Simulation summary

DFT-HSE06 predicts that Cd1 O11 V4 [C2/m, no. 12] has a lattice thermal conductivity along a at 300 K by the Boltzmann equation in HSE06 of 0.74 W/(m K), a lattice thermal conductivity along b at 300 K by the Boltzmann equation in HSE06 of 2.88 W/(m K), a lattice thermal conductivity along c at 300 K by the Boltzmann equation in HSE06 of 1.16 W/(m K), a free path beyond which half of the heat is carried at 300 K by the Boltzmann equation in HSE06 of 1.8 nm, a mean lattice thermal conductivity with one isotope of each element at 300 K by the Boltzmann equation in HSE06 of 1.62 W/(m K) and a share of the heat-carrying phonons' scattering that is by four-phonon collisions at 300 K by the Boltzmann equation in HSE06 of 33.0 %. DFT-HSE06 predicts that ordered CuInSe<sub>1.5</sub>S<sub>0.5</sub> [C2, no. 5] has a lattice thermal conductivity along a at 300 K by the Boltzmann equation in HSE06 of 5.94 W/(m K), a lattice thermal conductivity along b at 300 K by the Boltzmann equation in HSE06 of 5.44 W/(m K), a lattice thermal conductivity along c at 300 K by the Boltzmann equation in HSE06 of 5.29 W/(m K), a free path beyond which half of the heat is carried at 300 K by the Boltzmann equation in HSE06 of 214.5 nm, a mean lattice thermal conductivity with one isotope of each element at 300 K by the Boltzmann equation in HSE06 of 5.62 W/(m K) and a share of the heat-carrying phonons' scattering that is by four-phonon collisions in HSE06 at 300 K of 16 %. DFT-HSE06 predicts that Ca1 Cu2 O4 [I4<sub>1</sub>/a, no. 88] has a lattice thermal conductivity along a at 300 K by the Boltzmann equation in HSE06 of 12.82 W/(m K), a lattice thermal conductivity along b at 300 K by the Boltzmann equation in HSE06 of 12.82 W/(m K), a lattice thermal conductivity along c at 300 K by the Boltzmann equation in HSE06 of 18.72 W/(m K), a free path beyond which half of the heat is carried at 300 K by the Boltzmann equation in HSE06 of 54.4 nm, a mean lattice thermal conductivity with one isotope of each element at 300 K by the Boltzmann equation in HSE06 of 14.96 W/(m K) and a share of the heat-carrying phonons' scattering that is by four-phonon collisions at 300 K by the Boltzmann equation in HSE06 of 3.9 %. DFT-HSE06 gives La2 O4 [C2/m, no. 12] a lattice thermal conductivity along a at 300 K by the Boltzmann equation in HSE06 of 8.74 W/(m K), a lattice thermal conductivity along b at 300 K by the Boltzmann equation in HSE06 of 8.56 W/(m K), a lattice thermal conductivity along c at 300 K by the Boltzmann equation in HSE06 of 6.12 W/(m K), a free path beyond which half of the heat is carried at 300 K by the Boltzmann equation in HSE06 of 28.4 nm, a mean lattice thermal conductivity with one isotope of each element at 300 K by the Boltzmann equation in HSE06 of 7.90 W/(m K) and a share of the heat-carrying phonons' scattering that is by four-phonon collisions at 300 K by the Boltzmann equation in HSE06 of 4.9 %. DFT-HSE06 predicts that stannite Cu<sub>2</sub>BeSnS<sub>4</sub> has a lattice thermal conductivity along a at 300 K by the Boltzmann equation in HSE06 of 7.20 W/(m K), a lattice thermal conductivity along b at 300 K by the Boltzmann equation in HSE06 of 7.20 W/(m K), a lattice thermal conductivity along c at 300 K by the Boltzmann equation in HSE06 of 6.75 W/(m K), a free path beyond which half of the heat is carried at 300 K by the Boltzmann equation in HSE06 of 129.5 nm, a mean lattice thermal conductivity with one isotope of each element at 300 K by the Boltzmann equation in HSE06 of 7.14 W/(m K) and a share of the heat-carrying phonons' scattering that is by four-phonon collisions at 300 K by the Boltzmann equation in HSE06 of 13.0 %. DFT-HSE06 gives ordered In<sub>0.25</sub>Ga<sub>0.75</sub>N [Cm, no. 8] a lattice thermal conductivity along a at 300 K by the Boltzmann equation in HSE06 of 74.72 W/(m K), a lattice thermal conductivity along b at 300 K by the Boltzmann equation in HSE06 of 99.38 W/(m K), a lattice thermal conductivity along c at 300 K by the Boltzmann equation in HSE06 of 81.04 W/(m K), a free path beyond which half of the heat is carried at 300 K by the Boltzmann equation in HSE06 of 345.4 nm, a mean lattice thermal conductivity with one isotope of each element at 300 K by the Boltzmann equation in HSE06 of 91.73 W/(m K) and a share of the heat-carrying phonons' scattering that is by four-phonon collisions at 300 K by the Boltzmann equation in HSE06 of 4.0 %. As measured, In0.25Ga0.75N (alloy, P63mc) has a thermal conductivity of 2.8 W/(m K) (film, 608 nm, 295 K, time-domain thermoreflectance). DFT-HSE06 gives As1 Ca1 O5 V1 [P2<sub>1</sub>, no. 4] (remark: without scattering by spins) a lattice thermal conductivity along a at 300 K by the Boltzmann equation in HSE06 of 1.79 W/(m K), a lattice thermal conductivity along b at 300 K by the Boltzmann equation in HSE06 of 1.25 W/(m K), a lattice thermal conductivity along c at 300 K by the Boltzmann equation in HSE06 of 1.77 W/(m K), a mean lattice thermal conductivity with one isotope of each element at 300 K by the Boltzmann equation in HSE06 of 1.62 W/(m K) and a lattice thermal conductivity in its best direction at 300 K by the Boltzmann equation in HSE06 of 1.79 W/(m K). DFT-HSE06 predicts that CuInSeS [I212121] has a lattice thermal conductivity along a at 300 K by the Boltzmann equation in HSE06 of 5.77 W/(m K), a lattice thermal conductivity along b at 300 K by the Boltzmann equation in HSE06 of 5.46 W/(m K), a lattice thermal conductivity along c at 300 K by the Boltzmann equation in HSE06 of 5.54 W/(m K), a free path beyond which half of the heat is carried at 300 K by the Boltzmann equation in HSE06 of 191.5 nm, a mean lattice thermal conductivity with one isotope of each element at 300 K by the Boltzmann equation in HSE06 of 5.61 W/(m K) and a share of the heat-carrying phonons' scattering that is by four-phonon collisions at 300 K by the Boltzmann equation in HSE06 of 17.5 %. DFT-HSE06 gives monoclinic FePO4 [P21/c] (remark: without scattering by spins) a lattice thermal conductivity along a at 300 K by the Boltzmann equation in HSE06 of 1.96 W/(m K), a lattice thermal conductivity along b at 300 K by the Boltzmann equation in HSE06 of 1.80 W/(m K), a lattice thermal conductivity along c at 300 K by the Boltzmann equation in HSE06 of 1.94 W/(m K), a mean lattice thermal conductivity with one isotope of each element at 300 K by the Boltzmann equation in HSE06 of 1.81 W/(m K) and a lattice thermal conductivity in its best direction at 300 K by the Boltzmann equation in HSE06 of 2.09 W/(m K). HSE06+D3 predicts that B2 Be1 C1 N4 [Pmmn, no. 59] has a lattice thermal conductivity along a at 300 K by the Boltzmann equation in HSE06 of 105.62 W/(m K), a lattice thermal conductivity along b at 300 K by the Boltzmann equation in HSE06 of 3.89 W/(m K), a lattice thermal conductivity along c at 300 K by the Boltzmann equation in HSE06 of 108.59 W/(m K), a share of the heat-carrying phonons' scattering that is by four-phonon collisions at 300 K by the Boltzmann equation in HSE06 of 8.8 %, a lattice thermal conductivity in its best direction at 300 K by the Boltzmann equation in HSE06 of 108.59 W/(m K) and a free path beyond which half of the heat is carried at 300 K by the Boltzmann equation in HSE06 of 38.5 nm. DFT-HSE06 predicts that PtSnO4 [P-421m] has a lattice thermal conductivity along a at 300 K by the Boltzmann equation in HSE06 of 30.55 W/(m K), a lattice thermal conductivity along b at 300 K by the Boltzmann equation in HSE06 of 30.55 W/(m K), a lattice thermal conductivity along c at 300 K by the Boltzmann equation in HSE06 of 43.45 W/(m K), a free path beyond which half of the heat is carried at 300 K by the Boltzmann equation in HSE06 of 85.2 nm, a mean lattice thermal conductivity with one isotope of each element at 300 K by the Boltzmann equation in HSE06 of 36.02 W/(m K) and a share of the heat-carrying phonons' scattering that is by four-phonon collisions at 300 K by the Boltzmann equation in HSE06 of 10.0 %. DFT-HSE06 predicts that CuMoO<sub>4</sub>-III (remark: without scattering by spins) has a lattice thermal conductivity along a at 300 K by the Boltzmann equation in HSE06 of 5.25 W/(m K), a lattice thermal conductivity along b at 300 K by the Boltzmann equation in HSE06 of 6.35 W/(m K), a lattice thermal conductivity along c at 300 K by the Boltzmann equation in HSE06 of 4.08 W/(m K), a mean lattice thermal conductivity with one isotope of each element at 300 K by the Boltzmann equation in HSE06 of 5.70 W/(m K) and a lattice thermal conductivity in its best direction at 300 K by the Boltzmann equation in HSE06 of 8.32 W/(m K). DFT-HSE06 predicts that ordered Hf<sub>0.875</sub>Ti<sub>0.125</sub>O<sub>2</sub> [P1, no. 1] has a lattice thermal conductivity along a at 300 K by the Boltzmann equation in HSE06 of 3.73 W/(m K), a lattice thermal conductivity along b at 300 K by the Boltzmann equation in HSE06 of 3.69 W/(m K), a lattice thermal conductivity along c at 300 K by the Boltzmann equation in HSE06 of 3.32 W/(m K), a free path beyond which half of the heat is carried at 300 K by the Boltzmann equation in HSE06 of 24.3 nm, a mean lattice thermal conductivity with one isotope of each element at 300 K by the Boltzmann equation in HSE06 of 3.52 W/(m K) and a share of the heat-carrying phonons' scattering that is by four-phonon collisions at 300 K by the Boltzmann equation in HSE06 of 7.0 %. DFT-HSE06 predicts that O6 Sc1 Y3 [R-3, no. 148] has a lattice thermal conductivity along a at 300 K by the Boltzmann equation in HSE06 of 12.59 W/(m K), a lattice thermal conductivity along b at 300 K by the Boltzmann equation in HSE06 of 12.59 W/(m K), a lattice thermal conductivity along c at 300 K by the Boltzmann equation in HSE06 of 11.40 W/(m K), a free path beyond which half of the heat is carried at 300 K by the Boltzmann equation in HSE06 of 93.3 nm, a mean lattice thermal conductivity with one isotope of each element at 300 K by the Boltzmann equation in HSE06 of 12.20 W/(m K) and a share of the heat-carrying phonons' scattering that is by four-phonon collisions at 300 K by the Boltzmann equation in HSE06 of 2.2 %. DFT-HSE06 gives Sr2BiScO6 [P21/c] a lattice thermal conductivity along a at 300 K by the Boltzmann equation in HSE06 of 3.76 W/(m K), a lattice thermal conductivity along b at 300 K by the Boltzmann equation in HSE06 of 3.59 W/(m K), a lattice thermal conductivity along c at 300 K by the Boltzmann equation in HSE06 of 3.86 W/(m K), a free path beyond which half of the heat is carried at 300 K by the Boltzmann equation in HSE06 of 46.5 nm, a mean lattice thermal conductivity with one isotope of each element at 300 K by the Boltzmann equation in HSE06 of 3.75 W/(m K) and a share of the heat-carrying phonons' scattering that is by four-phonon collisions at 300 K by the Boltzmann equation in HSE06 of 8.1 %. DFT-HSE06 predicts that Pt2GeP2S [Pm] has a lattice thermal conductivity along a at 300 K by the Boltzmann equation in HSE06 of 49.60 W/(m K), a lattice thermal conductivity along b at 300 K by the Boltzmann equation in HSE06 of 70.45 W/(m K), a lattice thermal conductivity along c at 300 K by the Boltzmann equation in HSE06 of 50.81 W/(m K), a free path beyond which half of the heat is carried at 300 K by the Boltzmann equation in HSE06 of 268.9 nm, a mean lattice thermal conductivity with one isotope of each element at 300 K by the Boltzmann equation in HSE06 of 59.54 W/(m K) and a share of the heat-carrying phonons' scattering that is by four-phonon collisions at 300 K by the Boltzmann equation in HSE06 of 2.8 %. DFT-HSE06 gives ZnMnS2 [Pmc21] (remark: without scattering by spins) a lattice thermal conductivity along a at 300 K by the Boltzmann equation in HSE06 of 22.47 W/(m K), a lattice thermal conductivity along b at 300 K by the Boltzmann equation in HSE06 of 19.23 W/(m K), a lattice thermal conductivity along c at 300 K by the Boltzmann equation in HSE06 of 20.49 W/(m K), a mean lattice thermal conductivity with one isotope of each element at 300 K by the Boltzmann equation in HSE06 of 21.39 W/(m K) and a lattice thermal conductivity in its best direction at 300 K by the Boltzmann equation in HSE06 of 22.47 W/(m K). DFT-HSE06 gives Cs3KHf2O6 [P-1] a lattice thermal conductivity along a at 300 K by the Boltzmann equation in HSE06 of 0.59 W/(m K), a lattice thermal conductivity along b at 300 K by the Boltzmann equation in HSE06 of 0.59 W/(m K), a lattice thermal conductivity along c at 300 K by the Boltzmann equation in HSE06 of 1.49 W/(m K), a free path beyond which half of the heat is carried at 300 K by the Boltzmann equation in HSE06 of 2.1 nm, a mean lattice thermal conductivity with one isotope of each element at 300 K by the Boltzmann equation in HSE06 of 0.90 W/(m K) and a share of the heat-carrying phonons' scattering that is by four-phonon collisions at 300 K by the Boltzmann equation in HSE06 of 17.0 %. DFT-HSE06 predicts that As1 Cu1 Ga2 Se2 [I-4m2, no. 119] has a lattice thermal conductivity along a at 300 K by the Boltzmann equation in HSE06 of 9.78 W/(m K), a lattice thermal conductivity along b at 300 K by the Boltzmann equation in HSE06 of 9.78 W/(m K), a lattice thermal conductivity along c at 300 K by the Boltzmann equation in HSE06 of 6.28 W/(m K), a free path beyond which half of the heat is carried at 300 K by the Boltzmann equation in HSE06 of 123.9 nm, a mean lattice thermal conductivity with one isotope of each element at 300 K by the Boltzmann equation in HSE06 of 8.73 W/(m K) and a share of the heat-carrying phonons' scattering that is by four-phonon collisions in HSE06 at 300 K of 14 %. DFT-HSE06 gives ordered Mg<sub>0.5</sub>Cd<sub>0.5</sub>SiAs<sub>2</sub> [I-4, no. 82] a lattice thermal conductivity along a at 300 K by the Boltzmann equation in HSE06 of 10.95 W/(m K), a lattice thermal conductivity along b at 300 K by the Boltzmann equation in HSE06 of 10.95 W/(m K), a lattice thermal conductivity along c at 300 K by the Boltzmann equation in HSE06 of 9.70 W/(m K), a free path beyond which half of the heat is carried at 300 K by the Boltzmann equation in HSE06 of 277.2 nm, a mean lattice thermal conductivity with one isotope of each element at 300 K by the Boltzmann equation in HSE06 of 10.73 W/(m K) and a share of the heat-carrying phonons' scattering that is by four-phonon collisions at 300 K by the Boltzmann equation in HSE06 of 10.6 %. DFT-HSE06 gives Al10 O16 Zn1 [R3m, no. 160] a lattice thermal conductivity along a at 300 K by the Boltzmann equation in HSE06 of 21.64 W/(m K), a lattice thermal conductivity along b at 300 K by the Boltzmann equation in HSE06 of 21.64 W/(m K), a lattice thermal conductivity along c at 300 K by the Boltzmann equation in HSE06 of 21.49 W/(m K), a free path beyond which half of the heat is carried at 300 K by the Boltzmann equation in HSE06 of 107.2 nm, a mean lattice thermal conductivity with one isotope of each element at 300 K by the Boltzmann equation in HSE06 of 22.14 W/(m K) and a share of the heat-carrying phonons' scattering that is by four-phonon collisions at 300 K by the Boltzmann equation in HSE06 of 2.3 %. HSE06+D3 gives P8 Si7 [P2<sub>1</sub>/m, no. 11] a lattice thermal conductivity along a at 300 K by the Boltzmann equation in HSE06 of 2.44 W/(m K), a lattice thermal conductivity along b at 300 K by the Boltzmann equation in HSE06 of 70.18 W/(m K), a lattice thermal conductivity along c at 300 K by the Boltzmann equation in HSE06 of 15.17 W/(m K), a share of the heat-carrying phonons' scattering that is by four-phonon collisions at 300 K by the Boltzmann equation in HSE06 of 6.0 %, a lattice thermal conductivity in its best direction at 300 K by the Boltzmann equation in HSE06 of 70.18 W/(m K) and a free path beyond which half of the heat is carried at 300 K by the Boltzmann equation in HSE06 of 133.3 nm. DFT-HSE06 gives RaPbF6 [P21/c] a lattice thermal conductivity along a at 300 K by the Boltzmann equation in HSE06 of 0.77 W/(m K), a lattice thermal conductivity along b at 300 K by the Boltzmann equation in HSE06 of 0.55 W/(m K), a lattice thermal conductivity along c at 300 K by the Boltzmann equation in HSE06 of 0.83 W/(m K), a free path beyond which half of the heat is carried at 300 K by the Boltzmann equation in HSE06 of 5.8 nm, a mean lattice thermal conductivity with one isotope of each element at 300 K by the Boltzmann equation in HSE06 of 0.69 W/(m K) and a share of the heat-carrying phonons' scattering that is by four-phonon collisions at 300 K by the Boltzmann equation in HSE06 of 15.2 %. DFT-HSE06 predicts that SnGeSi4 [P2/m] has a lattice thermal conductivity along a at 300 K by the Boltzmann equation in HSE06 of 20.85 W/(m K), a lattice thermal conductivity along b at 300 K by the Boltzmann equation in HSE06 of 28.60 W/(m K), a lattice thermal conductivity along c at 300 K by the Boltzmann equation in HSE06 of 10.11 W/(m K), a free path beyond which half of the heat is carried at 300 K by the Boltzmann equation in HSE06 of 121.2 nm, a mean lattice thermal conductivity with one isotope of each element at 300 K by the Boltzmann equation in HSE06 of 21.28 W/(m K) and a share of the heat-carrying phonons' scattering that is by four-phonon collisions at 300 K by the Boltzmann equation in HSE06 of 8.5 %. DFT-HSE06 gives Cu1 O4 Pb1 Si1 Tl1 [P-1, no. 2] a lattice thermal conductivity along a at 300 K by the Boltzmann equation in HSE06 of 0.44 W/(m K), a lattice thermal conductivity along b at 300 K by the Boltzmann equation in HSE06 of 0.45 W/(m K), a lattice thermal conductivity along c at 300 K by the Boltzmann equation in HSE06 of 0.36 W/(m K), a free path beyond which half of the heat is carried at 300 K by the Boltzmann equation in HSE06 of 4.8 nm, a mean lattice thermal conductivity with one isotope of each element at 300 K by the Boltzmann equation in HSE06 of 0.43 W/(m K) and a share of the heat-carrying phonons' scattering that is by four-phonon collisions at 300 K by the Boltzmann equation in HSE06 of 37.2 %. DFT-HSE06 gives Ba1 La1 S4 Sc2 Se2 Tl1 [Cc, no. 9] a lattice thermal conductivity along a at 300 K by the Boltzmann equation in HSE06 of 0.75 W/(m K), a lattice thermal conductivity along b at 300 K by the Boltzmann equation in HSE06 of 0.47 W/(m K), a lattice thermal conductivity along c at 300 K by the Boltzmann equation in HSE06 of 0.72 W/(m K), a free path beyond which half of the heat is carried at 300 K by the Boltzmann equation in HSE06 of 8.4 nm, a mean lattice thermal conductivity with one isotope of each element at 300 K by the Boltzmann equation in HSE06 of 0.66 W/(m K) and a share of the heat-carrying phonons' scattering that is by four-phonon collisions at 300 K by the Boltzmann equation in HSE06 of 16.2 %. DFT-HSE06 predicts that Bi1 Cs2 Sb1 [P2<sub>1</sub>2<sub>1</sub>2<sub>1</sub>, no. 19] has a lattice thermal conductivity along a at 300 K by the Boltzmann equation in HSE06 of 0.13 W/(m K), a lattice thermal conductivity along b at 300 K by the Boltzmann equation in HSE06 of 0.27 W/(m K), a lattice thermal conductivity along c at 300 K by the Boltzmann equation in HSE06 of 0.15 W/(m K), a free path beyond which half of the heat is carried at 300 K by the Boltzmann equation in HSE06 of 3.6 nm, a mean lattice thermal conductivity with one isotope of each element at 300 K by the Boltzmann equation in HSE06 of 0.18 W/(m K) and a share of the heat-carrying phonons' scattering that is by four-phonon collisions at 300 K by the Boltzmann equation in HSE06 of 16.9 %. DFT-HSE06 gives Cd1 Ir2 Se4 [P-3m1, no. 164] a lattice thermal conductivity along a at 300 K by the Boltzmann equation in HSE06 of 1.86 W/(m K), a lattice thermal conductivity along b at 300 K by the Boltzmann equation in HSE06 of 1.86 W/(m K), a lattice thermal conductivity along c at 300 K by the Boltzmann equation in HSE06 of 0.56 W/(m K), a free path beyond which half of the heat is carried at 300 K by the Boltzmann equation in HSE06 of 8.5 nm, a mean lattice thermal conductivity with one isotope of each element at 300 K by the Boltzmann equation in HSE06 of 1.44 W/(m K) and a share of the heat-carrying phonons' scattering that is by four-phonon collisions at 300 K by the Boltzmann equation in HSE06 of 21.6 %. DFT-HSE06 predicts that Bi2CoMnO6 [C2/c] (remark: without scattering by spins) has a lattice thermal conductivity along a at 300 K by the Boltzmann equation in HSE06 of 2.38 W/(m K), a lattice thermal conductivity along b at 300 K by the Boltzmann equation in HSE06 of 2.17 W/(m K), a lattice thermal conductivity along c at 300 K by the Boltzmann equation in HSE06 of 2.56 W/(m K), a mean lattice thermal conductivity with one isotope of each element at 300 K by the Boltzmann equation in HSE06 of 2.37 W/(m K) and a lattice thermal conductivity in its best direction at 300 K by the Boltzmann equation in HSE06 of 2.56 W/(m K). DFT-HSE06 gives C3 N6 Y2 [C2/m, no. 12] a lattice thermal conductivity along a at 300 K by the Boltzmann equation in HSE06 of 6.27 W/(m K), a lattice thermal conductivity along b at 300 K by the Boltzmann equation in HSE06 of 7.26 W/(m K), a lattice thermal conductivity along c at 300 K by the Boltzmann equation in HSE06 of 12.31 W/(m K), a free path beyond which half of the heat is carried at 300 K by the Boltzmann equation in HSE06 of 34.0 nm, a mean lattice thermal conductivity with one isotope of each element at 300 K by the Boltzmann equation in HSE06 of 8.67 W/(m K) and a share of the heat-carrying phonons' scattering that is by four-phonon collisions at 300 K by the Boltzmann equation in HSE06 of 10.4 %.